At the PBEsol+D3(BJ) level, intermetallic BaSrAuBi [F-43m] (remark: doubtful: the gap is so narrow that the bands may be inverted) shows a hole mass (harmonic mean over directions) of 0.147 m_e.
According to r2SCAN, AlGa4N5 [I4/m] has a hole mass (harmonic mean over directions) of 0.580 m_e.
According to rSCAN, In2Ag2TeSe3 [C2] has a hole mass (harmonic mean over directions) of 0.154 m_e.
At the PBEsol level, Al5GaN5Sb [R3] shows a hole mass (harmonic mean over directions) of 0.853 m_e, a shear modulus (Hill average) of 72.25 GPa, a Young's modulus (Hill average) of 185.2 GPa, an elastic constant C11 of 248.4 GPa and an elastic constant C12 of 100.9 GPa.
According to r2SCAN+rVV10, Al2In3P4Sb [R3m] has a hole mass (harmonic mean over directions) of 0.268 m_e.
At the GAM level, LuSbO3 [R3m] shows a hole mass (harmonic mean over directions) of 2.097 m_e.
According to r2SCAN+D3(BJ), Sc4SSe3Te2 [R3m] has a hole mass (harmonic mean over directions) of 0.474 m_e.
According to PBEsol, AlInNa2Se2S2 [C2] has a hole mass (harmonic mean over directions) of 0.623 m_e, a shear modulus (Hill average) of 9.25 GPa, a Young's modulus (Hill average) of 24.95 GPa, a highest zone-centre vibration of the computed cell of 443.0 cm⁻¹, an energy of mixing from Na2InAlSe4 and Na2InAlS4 in the I-4 structure of 2.070 meV/atom and a Poisson's ratio (Hill average) of 0.348.
At the r2SCAN level, Sn3Si3N8 [R-3m] shows a hole mass (harmonic mean over directions) of 1.085 m_e.
According to MS0, the copper indium aluminum oxide Cu2InAlO4 [P2/m] (remark: doubtful) has a hole mass (harmonic mean over directions) of 1.103 m_e.
According to AK13, the magnesium beryllium selenide MgBeSe2 [I-42d] has a hole mass (harmonic mean over directions) of 0.697 m_e.
At the PBEsol level, the silver aluminum telluride AgAlTe2 [P4_2/m] shows a hole mass (harmonic mean over directions) of 0.509 m_e, a shear modulus (Hill average) of 3.11 GPa, a Young's modulus (Hill average) of 8.41 GPa, an elastic constant C11 of 15.52 GPa and an elastic constant C12 of 9.27 GPa.
According to r2SCAN+rVV10, In3Na3Se2S4 [C2/m] (remark: doubtful) has a hole mass (harmonic mean over directions) of 0.662 m_e.
According to LDA, NbCoPb [F-43m] (remark: doubtful) has a hole mass (harmonic mean over directions) of 1.267 m_e.
At the PBEsol+D3(BJ) level, the cesium gold bismuth antimonide Cs4Au2BiSb [Amm2] shows a hole mass (harmonic mean over directions) of 0.968 m_e.
According to r2SCAN, AuRbSeSO8 [P1] has a hole mass (harmonic mean over directions) of 2.737 m_e, a highest zone-centre vibration of the computed cell of 1298 cm⁻¹ and an energy of mixing from RbAuS2O8 and RbAuSe2O8 in the P-1 structure of 1.696 meV/atom.
At the AM05 level, half-Heusler CoTiSb (-0.75% biaxial strain in the (001) plane) (remark: doubtful) shows a hole mass (harmonic mean over directions) of 0.766 m_e. Experiment gives unstrained CoTiSb (half-Heusler C1b, F-43m) a hole mass of 1.9 m_e (single crystal, heavy holes, ARPES).
According to TASK, ZnHg3TeSe3 [Cm] has a hole mass (harmonic mean over directions) of 0.117 m_e.
According to PBEsol, the calcium indium lithium sulfide CaInLiS3 [C2/m] (remark: doubtful: two programs disagree under PBEsol) has a hole mass (harmonic mean over directions) of 0.846 m_e.
According to r2SCAN+rVV10, Zn2Pb3S2Se3 [R3m] has a hole mass (harmonic mean over directions) of 0.313 m_e.
At the r2SCAN level, Rb2CAs2 [C2/m] (remark: doubtful) shows a hole mass (harmonic mean over directions) of 1.497 m_e.
At the PBEsol level, In4HgP4S [R3m] shows a hole mass (harmonic mean over directions) of 0.111 m_e.
According to r2SCAN, the zirconium tantalum niobium oxide Zr2Ta5NbO12 [P1] has a hole mass (harmonic mean over directions) of 2.520 m_e, a highest zone-centre vibration of the computed cell of 779.8 cm⁻¹ and an energy of mixing from ZrNb3O6 and ZrTa3O6 in the R-3 structure of -1.912 meV/atom.
According to LDA, the mercury aluminum selenide HgAl2Se2 [R-3m] (remark: doubtful: it relaxed to a cell whose proportions differ from the given one's by over 8%) has a hole mass (harmonic mean over directions) of 0.296 m_e.
At the r2SCAN+D3(BJ) level, TlSr2IO6 [R3] (remark: doubtful) shows a hole mass (harmonic mean over directions) of 2.591 m_e.
At the PBEsol level, ZnRuCs2C6N6 [Fm-3m] shows a hole mass (harmonic mean over directions) of 1.807 m_e, a shear modulus (Hill average) of 8.31 GPa, a Young's modulus (Hill average) of 23.87 GPa, an elastic constant C11 of 103.6 GPa and an elastic constant C12 of 41.87 GPa.
According to r2SCAN, the potassium scandium chloride K2ScCl5 [P4/mmm] (remark: doubtful) has a hole mass (harmonic mean over directions) of 1.501 m_e.
According to r2SCAN, Al3Ba3Ge2SbO14 [P321] (remark: doubtful) has a hole mass (harmonic mean over directions) of 4.179 m_e.
According to HSE06, Sn2Si3Ge3 [Cm] has a hole mass (harmonic mean over directions) of 0.118 m_e, a shear modulus (Hill average) of 49.82 GPa, a Young's modulus (Hill average) of 121.3 GPa, a highest zone-centre vibration of the computed cell of 471.4 cm⁻¹, an energy of mixing from SnSi3 and SnGe3 in the Cm structure of -3.267 meV/atom and a Poisson's ratio (Hill average) of 0.218.
At the PBEsol+D3 level, SnCsH2Br [Cm] shows a hole mass (harmonic mean over directions) of 0.624 m_e.
According to GLLB-SC, cassiterite (SnO2) (at 15 GPa) has a hole mass (harmonic mean over directions) of 1.585 m_e.
At the PBEsol level, GaSr2O3H [I4mm] shows a hole mass (harmonic mean over directions) of 1.312 m_e, a shear modulus (Hill average) of 54.70 GPa, a Young's modulus (Hill average) of 138.9 GPa, an elastic constant C11 of 178.3 GPa and an elastic constant C12 of 78.95 GPa.